Cu3Au-type PtNi$_{3}$ was studied in LDA, where its net spin moment equals 0.54 μB/atom. Experimentally, it has a saturation moment per atom of 0.38 μB (Cu3Au type (L1_2), ordered, annealed, ordered; extrapolated to 0 K).

Within PBEsol+SOC, CoIrPt2Cu2 [C2/m] is found to have a net spin moment of 0.40 μB/atom.

Within HISS, TaFe$_{4}$Cd [No. 216] is found to have a net spin moment of 1.62 μB/atom.

Within TM, hexagonal FeGe [No. 191] is found to have a net spin moment of 0.71 μB/atom. In experiments on FeGe (P213), the net moment is 0.5 μB/atom (on a bulk sample).

FeSi [No. 14] (-0.8% uniaxial strain parallel to [100]) was studied in vdW-DF2, where its net spin moment equals 0.41 μB/atom. Experimentally, unstrained FeSi (phase not stated) has a saturation moment per atom of 0.1 μB (5 K, disordered alloy, per Fe atom, magnetisation measurements).

Within rVV10, MnVSe3 [P21/m] (+2.25% biaxial strain in the (001) plane) is found to have a net spin moment of 0.00 μB/atom.

Within r2SCAN+rVV10, Cr$_{2}$Ru [No. 164] (remark: doubtful) is found to have a net spin moment of 0.69 μB/atom.

Within LDA, ZnMoF$_{6}$ [No. 139] is found to have a net spin moment of 0.25 μB/atom.

Within LDA+U, cubic perovskite BaVO$_{3}$ is found to have a net spin moment of 0.20 μB/atom.

Within PBEsol+SOC, Ru$_{4}$CoAu$_{4}$ [No. 139] is found to have a net spin moment of 0.36 μB/atom.

Within HSE06, Ca$_{2}$V$_{3}$O$_{8}$ [No. 12] ((001)-plane biaxial strain: -1.5%) is found to have a net spin moment of 0.23 μB/atom.

VZn$_{3}$ [No. 194] was studied in PBEsol, where its net spin moment equals 0.00 μB/atom.

Within r2SCAN, CrGaBr$_{2}$F [No. 123] (FM ordering) is found to have a net spin moment of 0.80 μB/atom.

Within TASK, Ba$_{2}$CoAuN$_{2}$ [No. 47] is found to have a net spin moment of 0.00 μB/atom.

MgLa$_{2}$FeO$_{6}$ [No. 12] (under 4 GPa) was studied in MS-B86bl, where its net spin moment equals 0.20 μB/atom.

MnBAsO [No. 26] (under 6 GPa) was studied in PBEsol, where its net spin moment equals 0.00 μB/atom.